Computed values

Within rev-vdW-DF2, PbS (lead(II) sulfide) in F$\bar{4}$3m, cubic is found to have a mean atomic volume of 36 Å3/atom. Experimentally, PbS (Fm-3m) has a volume of 25.86 Å³/atom (120 K, diffraction).

Within MACE-MPA-0 (machine-learned potential), ScAlB$_{2}$N$_{4}$ in P1, triclinic (ordered P1 structure with 67% unlike-atom pairs) (remark: doubtful: the cells may differ in a second way, such as a distortion that only some of them made, so their differences needn't come from the stated change) is found to have a mean atomic volume of 11 Å3/atom.

IrCu$_{3}$Al$_{8}$ in C222, orthorhombic was studied in DFT-PBE, where its mean atomic volume equals 15 Å3/atom.

Within SevenNet-l3i5 (machine-learned potential), ZrTa$_{2}$NbN$_{4}$ in Cmmm, orthorhombic is found to have a mean atomic volume of 11 Å3/atom.

Within MACE-MPA-0+D3(BJ) (machine-learned potential), Li$_{2}$TaNbO$_{6}$ in R3, rhombohedral (ordered R3 structure with 25% unlike-atom pairs) is found to have a mean atomic volume of 11 Å3/atom.

Within LAK, TiO$_{2}$ (titanium dioxide) in P3$_{2}$21, trigonal is found to have a mean atomic volume of 20 Å3/atom. In the lab, TiO2 (P42/mnm) shows a volume of 10.38 Å³/atom (diffraction).

Within SevenNet-0 (machine-learned potential), 10H-ZnS in P63mc (+1% biaxial strain in the (10-10) plane) is found to have a mean atomic volume of 20 Å3/atom. In experiments on unstrained ZnS (10-layer polytype, P63mc), the volume is 19.76 Å³/atom (diffraction).

Within r2SCAN+D3(BJ), TiMo$_{3}$S$_{8}$ in P$\bar{6}$m2, hexagonal (-2% (0001) biaxial strain) is found to have a mean atomic volume of 18 Å3/atom.

NaLiMg$_{2}$F$_{6}$ in Amm2, orthorhombic was studied in DFT (LDA), where its mean atomic volume equals 10 Å3/atom.

Within MACE-MPA-0 (machine-learned potential), Fe$_{3}$RhCo$_{2}$ in Pmma, orthorhombic is found to have a mean atomic volume of 12 Å3/atom.

Within DFT-PBEsol, CuInAsCl in I212121 is found to have a mean atomic volume of 24 Å3/atom.

Within DFT-PBEsol, PdAuAgBi in R$\bar{3}$m, rhombohedral is found to have a mean atomic volume of 19 Å3/atom.

PdCo$_{2}$ in P$\bar{3}$m1, trigonal was studied in PET-OMat-S (machine-learned potential), where its mean atomic volume equals 13 Å3/atom.

NaSbS3 in R3c was studied in DFT-PBEsol, where its mean atomic volume equals 23 Å3/atom.

SiGe5N8 in Pm (+0.8% biaxial strain in the (001) plane) was studied in SevenNet-l3i5+D3(BJ) (machine-learned potential), where its mean atomic volume equals 12 Å3/atom.

Within MACE-MPA-0 (machine-learned potential), C15 YIr$_{2}$ is found to have a mean atomic volume of 18 Å3/atom. Measurements on it find a volume of 17.58 Å³/atom (diffraction).

Within DFT-PBEsol, SbGaAl2N4 in P-42m is found to have a mean atomic volume of 12 Å3/atom.

Within DFT-PBEsol, rock-salt tantalum carbide in Fm$\bar{3}$m, cubic (+1.5% uniaxial strain parallel to [001]) is found to have a mean atomic volume of 11 Å3/atom. Measurements on unstrained TaC (Fm-3m) find a volume of 11.04 Å³/atom (diffraction).

ordered Ta$_{0.25}$Nb$_{0.75}$W in Cmmm, orthorhombic was studied in PW91, where its mean atomic volume equals 17 Å3/atom.

ZnSiN$_{2}$ (zinc silicon nitride) in P3m1, trigonal (+1.5% (0001) biaxial strain) was studied in DFT-PBEsol, where its mean atomic volume equals 11 Å3/atom.

MgSiNSb in P3m1, trigonal (-2% uniaxial strain parallel to [0001]) was studied in revPBE, where its mean atomic volume equals 21 Å3/atom.

Within MACE-MPA-0 (machine-learned potential), ordered Si$_{2.5}$Ge$_{0.5}$Sb$_{4}$ in Pm, monoclinic (+2% uniaxial strain parallel to [100]) is found to have a mean atomic volume of 33 Å3/atom.

Within CHGNet 0.3.0 (machine-learned potential), Ca2MnMoSb4 in P-4m2 (at 6 GPa) is found to have a mean atomic volume of 22 Å3/atom.

VTiCN in R3m, rhombohedral (-2% uniaxial strain parallel to [1$\bar{1}$00]) was studied in GFN1-xTB (tight binding), where its mean atomic volume equals 9 Å3/atom.

Within PET-MAD-S 1.6 (machine-learned potential), eta2-AlCu in C2/m, monoclinic is found to have a mean atomic volume of 14 Å3/atom. Measurements on it find a volume of 14.03 Å³/atom (diffraction).

Within revPBE+D3(BJ), cubic rubidium hexaiodotellurate is found to have a mean atomic volume of 43 Å3/atom.

ordered Ge$_{1.5}$Si$_{1.5}$N$_{4}$ in C2, monoclinic was studied in DFT-PBEsol, where its mean atomic volume equals 10 Å3/atom.

PbSrSn2O6 in P4/mmm was studied in DFT (LDA), where its mean atomic volume equals 13 Å3/atom.

Within DFT-PBE, Mg2SnS4 in Pnma is found to have a mean atomic volume of 22 Å3/atom.

LaScAl$_{2}$O$_{6}$ in Imm2, orthorhombic (+0.5% uniaxial strain parallel to [001]) was studied in DFT-PBE, where its mean atomic volume equals 11 Å3/atom.

In$_{2}$Ga$_{3}$AlAs$_{6}$ in Cm, monoclinic (+1% uniaxial strain parallel to [100]) was studied in DFT-PBEsol, where its mean atomic volume equals 25 Å3/atom.

Ge$_{3}$S$_{2}$Se in P$\bar{3}$m1, trigonal was studied in PET-OMAD-S (machine-learned potential), where its mean atomic volume equals 20 Å3/atom.